According to DFT-HSE06, a sheet of α-GeSe (Pnma) (2 layers) has a theoretical electronic band gap of 1.49 eV. When GeSe (Pnma) is measured, the band gap is 1.26 eV (nanostructure, 4 layers, diffuse reflectance).
According to PBE0@PBE, HPbOCl (C2/m) has a theoretical electronic band gap of 4.46 eV.